Calculated properties

Bi2Se3, nanosheet
functional: optB88-vdW
EA: 5.25 eV

orthorhombic ordered SrZr0.5Ti0.5O3 (space group Pmm2)
functional: DFT (r2SCAN)
maximum first-shell bond length around strontium: 3.158 angstrom

rhombohedral Sn2Pb3S2Se3 (space group R3m), (001) in-plane biaxial strain of +1.5%
functional: DFT (PBE)
mean atomic volume: 28.6 A^3/atom

AgIn2Sn (space group R3m)
functional: DFT (PBE)
remark: doubtful: it includes the strain energy of another functional's geometry
ΔEf: 0.10 eV per atom

trigonal Mg6Se5Te (space group P3m1)
functional: DFT (PBE)
elastic constant C13: 29.72 GPa
elastic constant C33: 65.44 GPa
elastic constant C44: 13.54 GPa
Voigt-Reuss-Hill Poisson ratio ν_VRH: 0.343
polycrystalline longitudinal elastic wave velocity vl: 4.354 km s⁻¹
polycrystalline transverse sound velocity: 2.131 km s⁻¹

rhombohedral Al2O3 (space group R3m), +2.4% uniaxial deformation along [0001]
functional: PW91
mean atomic volume: 9.4 A^3/atom
observed: unstrained Al2O3 (R-3c): volume 8.47 Å³/atom (diffraction)

hexagonal BiTeF (space group P63mc)
functional: DFT-LDA
calculated E_gap: 0.75 eV

monoclinic Ti2HfSiO8 (space group C2/m), (001) in-plane biaxial strain of -1%
functional: DFT (PBE)
maximum first-shell bond length around silicon: 1.923 angstrom
strain perpendicular to the (001) plane: 1.085 %

AuCu3Sn4 (space group P2/m), at 1.5 GPa
functional: PET-OMAD-S (machine-learned potential)
mean atomic volume: 19.0 A^3/atom

tetragonal La3Si2 (space group P4/mbm), (001) in-plane biaxial strain of -2.4%
functional: DFT-LDA
mean atomic volume: 25.4 A^3/atom

monoclinic ordered AgBiS1.5Te1.5 (space group Cm)
functional: DFT (PBE)
electronic density of states near the Fermi level (within about 0.2 eV): 0.269 states/eV per atom

Cd3ZnS3Se (space group R3m), +1.6% biaxial strain in the (10-10) plane
functional: PBEsol+D3
calculated Eg^dir: 1.118 eV

Co3Pt2Si10 (space group I4/mmm)
functional: DFT (r2SCAN)
unit-cell parameter a: 3.789 angstrom
lattice parameter c: 28.70 angstrom
theoretical density: 6.835 g/cm3
nearest-neighbor distance averaged over all atoms: 2.324 angstrom
minimum first-shell distance around Co: 2.286 angstrom
maximum first-shell bond length around cobalt: 2.323 angstrom

cubic Mn3Fe (space group Pm-3m)
functional: DFT (PBE)
remark: doubtful; without LO-TO splitting
highest phonon wavenumber at q = 0 (without LO–TO splitting): 207 cm-1

WMoTe4 (space group P-6m2), -0.75% biaxial strain in the (0001) plane
functional: GLLB-SC
electron effective mass: 0.45 m0

orthorhombic PtSi (space group Pnma)
functional: PET-MAD-S 1.6 (machine-learned potential)
remark: without LO-TO splitting
highest phonon wavenumber at q = 0 (without LO–TO splitting): 382 cm-1

orthorhombic Al3Ga3P4As2 (space group Pmm2)
functional: PBEsol+D3(BJ)
remark: doubtful
electron effective mass: 0.33 m0

orthorhombic ordered Sn0.125Si0.375Ge0.5 (space group Amm2), (001) in-plane biaxial strain of +1.2%
functional: DFT (r2SCAN)
maximum first-shell bond length around germanium: 2.593 angstrom
strain perpendicular to the (001) plane: -0.886 %

MnFe2Si (space group Fm-3m)
functional: DFT-LDA
magnetic moment: 0.75 μ_B/atom
observed: saturation moment per atom 0.583 μB (L2_1)

tetragonal RuSmSi (space group P4/nmm), (001) in-plane biaxial strain of +2.4%
functional: MACE-MPA-0 (machine-learned potential)
mean atomic volume: 20.7 A^3/atom
observed: unstrained RuSmSi (P4/nmm): volume 19.50 Å³/atom (diffraction)

LaFe4P12 (space group Im-3), -0.8% uniaxial strain along [111]
functional: PW91
calculated E_gap: 0.00 eV
observed: unstrained LaFe4P12 (Im-3): band gap 0 eV (a metal, no gap)

tetragonal ordered Si0.5Sn0.5O2 (space group P-4m2)
functional: MS2
electron effective mass: 0.24 m0

hexagonal InBe3 (space group P-6m2)
functional: PET-OMAD-S (machine-learned potential)
remark: doubtful: the cell is unstable against strain in DFT
elastic constant C11: 92.61 GPa
elastic constant C12: 107.2 GPa
elastic constant C13: 51.12 GPa
elastic constant C33: 122.8 GPa
elastic constant C44: -47.81 GPa

monoclinic ordered Cd0.25Zn0.75O (space group Cm)
functional: PBE+D3(BJ)
harmonic average of the effective mass of holes over crystal directions: 0.312 m0